HfPtS2Se2 (P2/m, no. 10) / PBE+D3(BJ) / Hill-averaged shear modulus GH 21.86 GPa / aggregate Young's modulus Y (VRH) 55.13 GPa / hole effective mass (harmonic mean over directions) 0.497 m_0
hexagonal diamond Si (P6_3/mmc, no. 194), under biaxial strain of +4.5% in the (0001) plane / LDA / volume per atom 21.5 Å^3/atom; vs experimental value: unstrained Si (Fd-3m): volume = 20.02 Å³/atom (diffraction)
CoAsP3 (C2/c) / PBE / volume per atom 16.0 Å^3/atom
ZrTa2B3 (P-3m1) / PBE (remark: doubtful: it includes the strain energy of another functional's geometry) / formation energy per atom -0.59 eV/atom
BaSrIrO4 (I4mm, no. 107), under biaxial strain of +1.6% in the (001) plane / SevenNet-l3i5 (machine-learned potential) / strain energy 4.710 meV atom⁻¹ / average in-plane stress (tensile positive) 2.917 GPa
Au2Cu2In3Sn (Pmm2), +0.5% biaxial strain in the (001) plane / r²SCAN / D(E) averaged from about 0.2 eV below to about 0.2 eV above EF 0.310 states/eV per atom / strain energy 0.304 meV atom⁻¹ / average in-plane stress (tensile positive) 0.507 GPa
NbMoSe4, 2D form / LDA / work function 5.76 eV
Si5Ge2Sn3 (R3m, no. 160), at p = 3 GPa / PBEsol / lattice parameter along the a axis 4.021 Å / lattice constant c 50.10 Å / mass density 4.557 g cm⁻³ / avg. NN distance rNN 2.429 Å / shortest Ge–neighbor distance in the first coordination shell 2.422 Å / longest Ge–X distance (X = first-shell neighbor) 2.609 Å
V2CN (P4/mmm, no. 123) / PBE / volume per atom 8.9 Å^3/atom
Ti3Co2Ni2Si5 (Pmm2, no. 25), under biaxial strain of +2% in the (001) plane / WC / D(E) averaged from about 0.4 eV below to about 0.4 eV above EF 0.441 states/eV per atom
Zn2AsI (R3m, no. 160) / vdW-DF-C09 / C13 17.67 GPa / C33 55.51 GPa / C44 6.24 GPa / Poisson's ratio from the Hill-averaged bulk and shear moduli 0.344 / aggregate compressional wave velocity VP 3.390 km s⁻¹ / shear sound speed (polycrystalline) 1.652 km s⁻¹
ZrSiO4 (F-43m) / rigid-ion Morse (force field) / Hill-averaged shear modulus GH 18.09 GPa / aggregate Young's modulus Y (VRH) 51.37 GPa / C11 118.1 GPa / C12 100.3 GPa / C44 28.97 GPa; vs experimental value: ZrSiO4 (zircon, I41/amd): shear modulus = 108.92 GPa (single crystal, 298 K, Hill average from single-crystal elastic constants, ultrasonic pulse), Young's modulus = 210 GPa (ceramic, sintered, 5-15% porosity)
CoPd (Pm-3m, no. 221) / PBEsol / volume per atom 12.9 Å^3/atom
TiSSe, 2D form, uniaxial ΔL/L0 = +1.2% along the in-plane direction orthogonal to a shortest lattice vector / r²SCAN / calculated bandgap energy 0.00 eV
Sb2S3, 2D form, uniaxial strain of +1.6% parallel to the shortest primitive vector, no Poisson relaxation / HSE06@PBE / ionization potential 6.26 eV
RbAuC2N2 (R-3, no. 148), (0001)-plane biaxial strain: +1.6%, cell clamped out of plane / revPBE / calculated Eg^dir 3.799 eV
CdBi2S4, sheet / LDA / ionization potential 6.56 eV
KLaCrO3 (C2, no. 5), under biaxial strain of +0.8% in the (001) plane / PBEsol / volume per atom 14.6 Å^3/atom
Ti2MnFe (P4/mmm, no. 123) / PET-OMat-S (machine-learned potential) / lowest zone-centre optic mode frequency (negative when imaginary) 152.4 cm-1
W2RuIrO8 (Cmm2, no. 35) / r²SCAN / lattice parameter along the a axis 6.792 Å / cell length b 6.804 Å / lattice constant c 5.754 Å / mass density 9.854 g cm⁻³ / avg. NN distance rNN 1.945 Å
CaMnO2 (C2/m, no. 12) / PBE / largest local spin magnetic moment μ_spin 4.419 Bohr magnetons
Al5P2As3 (R3m, no. 160) / PBEsol+D3 / me* 0.32 m_0
δ-H4NBr / PET-OMat-S (machine-learned potential) / incompressibility 25 GPa; vs experimental value: H4NBr (solid, Pm-3m): bulk modulus = 16.4 GPa (single crystal, 320 K, from single-crystal elastic constants, cubic)
rhombohedral Sb (R-3m, no. 166), uniaxial [11-20] strain of -2% / PBE / volume per atom 32.2 Å^3/atom; vs experimental value: unstrained Sb (R-3m): volume = 29.99 Å³/atom (78 K, diffraction)
GaB2As2P (Amm2) / SevenNet-0 (machine-learned potential) (remark: doubtful: it includes the strain energy of another functional's geometry) / formation energy per atom 0.28 eV/atom
Pb2TiRuO6 (I4/m, no. 87), under uniaxial strain of +1.6% in the [001] direction, other dimensions fixed / r²SCAN / magnetic moment 0.20 μ_B/atom
hexagonal InN, under biaxial strain of -2% in the (10-10) plane / PBE / lowest zone-centre optic mode frequency (negative when imaginary) 81.79 cm-1
Sc7InN8 (C2/m, no. 12), (010)-plane biaxial strain: +1%, cell clamped out of plane / PBE (remark: doubtful) / me* 0.29 m_0
SiGe5P8 (Pm), at 4 GPa / r²SCAN / volume per atom 21.4 Å^3/atom
ErNi6Ge4 (P-6m2) / PBE / lattice parameter along the a axis 6.822 Å / lattice constant c 3.738 Å
TaNbO4 (Pmmm, no. 47), uniaxial [010] strain of +0.5% / rVV10 / calculated bandgap energy 0.00 eV
AlB6N4As3 (Cm) / GFN1-xTB (tight binding) / D(E) averaged from about 0.4 eV below to about 0.4 eV above EF 0.165 states/eV per atom